Calculated properties

| Crystal | Symmetry | Case | Method | Result | experimental value |
|---|---|---|---|---|---|
| β-germanium nitride | P6_3/m | - | PBEsol | elastic constant C33 407.6 GPa; elastic constant C44 65.30 GPa; Poisson's ratio (Voigt–Reuss–Hill average) 0.313; Vickers hardness predicted by an empirical model 12.04 GPa; polycrystalline P-wave velocity 7.477 km/s; shear sound speed (polycrystalline) 3.898 km/s | Ge3N4 (Fd-3m): nanoindentation hardness 31 GPa (polycrystal, nanoindentation) |
| tetragonal Ge3Si | P-4m2 | - | PBE | elastic constant C33 117.8 GPa; elastic constant C44 61.31 GPa; Poisson's ratio (Voigt–Reuss–Hill average) 0.200; Vickers hardness predicted by an empirical model 7.648 GPa; polycrystalline P-wave velocity 5.513 km/s; shear sound speed (polycrystalline) 3.376 km/s | - |
| tetragonal NbN (niobium nitride) | I4_1md | - | r²SCAN | elastic constant C33 646.0 GPa; elastic constant C44 221.0 GPa; Poisson's ratio (Voigt–Reuss–Hill average) 0.203; polycrystalline P-wave velocity 8.974 km/s; shear sound speed (polycrystalline) 5.475 km/s; Debye temperature derived from elastic moduli 812.7 K | NbN (hexagonal epsilon-NbN, P63/mmc): Poisson's ratio 0.272 (ceramic, 300 K, ultrasonic interferometry), longitudinal speed of sound 8.77 km/s (ceramic, 300 K, ultrasonic interferometry), transverse speed of sound 4.91 km/s (ceramic, 300 K, ultrasonic interferometry); NbN (phase not stated): Debye temperature 309 K |
| tetragonal rutile tin dioxide | - | - | PBE | elastic constant C33 347.5 GPa; elastic constant C44 83.76 GPa; Poisson's ratio (Voigt–Reuss–Hill average) 0.278 | C33 449.6 GPa (cassiterite (rutile structure), 298 K), C44 103 GPa (single crystal, ultrasonic pulse superposition), Poisson's ratio 0.291 (polycrystal, 293 K) |
| tetragonal CaCu2S2 | I4/mmm | - | PBEsol | elastic constant C33 155.9 GPa; elastic constant C44 1.64 GPa; Poisson's ratio (Voigt–Reuss–Hill average) 0.412 | - |
| tetragonal Ba2SrZr3O9 | P4/mmm | - | PBE | elastic constant C33 297.1 GPa; elastic constant C44 78.20 GPa; Poisson's ratio (Voigt–Reuss–Hill average) 0.250; polycrystalline P-wave velocity 6.838 km/s; shear sound speed (polycrystalline) 3.946 km/s; Debye temperature derived from elastic moduli 529.9 K | - |
| tetragonal In2GaAlAs4 | P-42m | - | AM05 | elastic constant C33 91.30 GPa; elastic constant C44 42.82 GPa; Poisson's ratio (Voigt–Reuss–Hill average) 0.267; Vickers hardness predicted by an empirical model 5.042 GPa; polycrystalline P-wave velocity 4.585 km/s; shear sound speed (polycrystalline) 2.583 km/s | - |
| wurtzite ZnSe | P63mc | - | LDA | elastic constant C33 138.6 GPa; elastic constant C44 21.47 GPa; Poisson's ratio (Voigt–Reuss–Hill average) 0.357; polycrystalline P-wave velocity 4.509 km/s; shear sound speed (polycrystalline) 2.126 km/s; Debye temperature derived from elastic moduli 255.5 K | ZnSe (F-43m): longitudinal speed of sound 4.37 km/s, transverse speed of sound 2.46 km/s, Debye temperature 271 K (calorimetric, low-temperature heat capacity); ZnSe (sphalerite, F-43m): Poisson's ratio 0.28 (CVD material) |
| beta-magnesium arsenide | - | - | PBE | elastic constant C33 90.53 GPa; elastic constant C44 23.36 GPa; Poisson's ratio (Voigt–Reuss–Hill average) 0.313; polycrystalline P-wave velocity 4.951 km/s; shear sound speed (polycrystalline) 2.583 km/s; Debye temperature derived from elastic moduli 309.0 K | - |
| trigonal Y2InN3 | P-3m1 | at p = 10 GPa | r²SCAN | elastic constant C33 367.6 GPa; elastic constant C44 109.3 GPa | - |
| w-BN | P63mc | - | PW91 | elastic constant C33 1016 GPa; elastic constant C44 332.8 GPa; Poisson's ratio (Voigt–Reuss–Hill average) 0.118; Vickers hardness predicted by an empirical model 58.12 GPa; polycrystalline P-wave velocity 16.02 km/s; shear sound speed (polycrystalline) 10.55 km/s | Knoop hardness 3400 kgf/mm², or 33.34 GPa (wurtzite), longitudinal speed of sound 16000 m/s (wurtzite, orientational average, inelastic X-ray scattering), transverse speed of sound 11450 m/s (wurtzite, orientational average, inelastic X-ray scattering); BN (cubic, F-43m): Poisson's ratio 0.12 |
| SiGe | R-3m | - | PBE | elastic constant C33 161.7 GPa; elastic constant C44 49.90 GPa; Poisson's ratio (Voigt–Reuss–Hill average) 0.199; Vickers hardness predicted by an empirical model 8.398 GPa; polycrystalline P-wave velocity 6.229 km/s; shear sound speed (polycrystalline) 3.820 km/s | - |
| tetragonal HgZn | P4/mmm | - | LDA | elastic constant C33 156.8 GPa; elastic constant C44 16.27 GPa; Poisson's ratio (Voigt–Reuss–Hill average) 0.450; polycrystalline P-wave velocity 2.674 km/s; shear sound speed (polycrystalline) 0.808 km/s; Debye temperature derived from elastic moduli 104.6 K | - |
| rhombohedral Mg2SSe | R-3m | - | PBEsol | elastic constant C33 134.8 GPa; elastic constant C44 49.46 GPa; Poisson's ratio (Voigt–Reuss–Hill average) 0.220; polycrystalline P-wave velocity 6.209 km/s; shear sound speed (polycrystalline) 3.720 km/s; Debye temperature derived from elastic moduli 460.9 K | - |
| rhombohedral CSi11 | R3 | - | GFN1-xTB (tight binding) | elastic constant C33 195.3 GPa; elastic constant C44 39.72 GPa | - |
| tetragonal Ba2HfNbO6 | P4/mmm | - | PBE | elastic constant C33 296.5 GPa; elastic constant C44 87.22 GPa | - |
| Sc2TeSe | P3m1 | - | PBE+D3(BJ) | elastic constant C33 79.85 GPa; elastic constant C44 27.18 GPa | - |
| rhombohedral Pb2F3Cl | R3m | - | PBEsol | elastic constant C33 65.07 GPa; elastic constant C44 9.75 GPa; Poisson's ratio (Voigt–Reuss–Hill average) 0.355; polycrystalline P-wave velocity 3.011 km/s; shear sound speed (polycrystalline) 1.428 km/s; Debye temperature derived from elastic moduli 174.6 K | - |
| tetragonal CuNiSn | I4/mmm | - | PBE | elastic constant C33 176.2 GPa; elastic constant C44 59.40 GPa; ħω_p (directional average) 5.866 eV; ħω_p,ab 6.431 eV; intraband plasma energy for polarisation parallel to the c axis 4.531 eV; ρ × λ (directional average) 10.25 10⁻¹⁶ Ω m² | - |
| wurtzite zinc telluride | - | - | optB88-vdW | elastic constant C33 87.46 GPa; elastic constant C44 17.65 GPa; Poisson's ratio (Voigt–Reuss–Hill average) 0.291; polycrystalline P-wave velocity 3.680 km/s; shear sound speed (polycrystalline) 1.999 km/s; Debye temperature derived from elastic moduli 213.8 K | ZnTe (F-43m): Poisson's ratio 0.31, longitudinal speed of sound 3.8 km/s (298 K), Debye temperature 223 K |
| Cd4Hg2SeS5 | P3m1 | - | PBEsol | elastic constant C33 92.45 GPa; elastic constant C44 14.22 GPa; Poisson's ratio (Voigt–Reuss–Hill average) 0.372; polycrystalline P-wave velocity 3.708 km/s; shear sound speed (polycrystalline) 1.676 km/s; Debye temperature derived from elastic moduli 191.2 K | - |
| Zn4InAlO7 | P63/mmc | - | PBE | elastic constant C33 247.8 GPa; elastic constant C44 45.65 GPa | - |
| wurtzite InP | P63mc | - | PBE | elastic constant C33 119.1 GPa; elastic constant C44 25.80 GPa; Poisson's ratio (Voigt–Reuss–Hill average) 0.279; Vickers hardness predicted by an empirical model 4.654 GPa; polycrystalline P-wave velocity 4.686 km/s; shear sound speed (polycrystalline) 2.595 km/s | InP (F-43m): Poisson's ratio 0.292 (isotropic average of measured elastic constants), microindentation hardness 4.3 GPa (300 K), longitudinal speed of sound 5.16 km/s, transverse speed of sound 3.1 km/s |
| 2H-tungsten ditelluride | P6_3/mmc | - | optB88-vdW | elastic constant C33 40.10 GPa; elastic constant C44 13.43 GPa; Poisson's ratio (Voigt–Reuss–Hill average) 0.219 | - |